Simulation summary

As measured, AlN (F-43m) has a highest zone-centre phonon of 646 cm⁻¹ (film, infrared spectroscopic ellipsometry). DFT-PBEsol gives tetragonal AlN (No. 136) (under an applied pressure of 3 GPa) (remark: without LO-TO splitting) a highest-frequency Γ mode without LO–TO splitting of 818 cm-1.
SevenNet-0 (machine-learned potential) gives orthorhombic Sc5GaN6 (No. 47) an atomic volume of 11.2 Å³ per atom.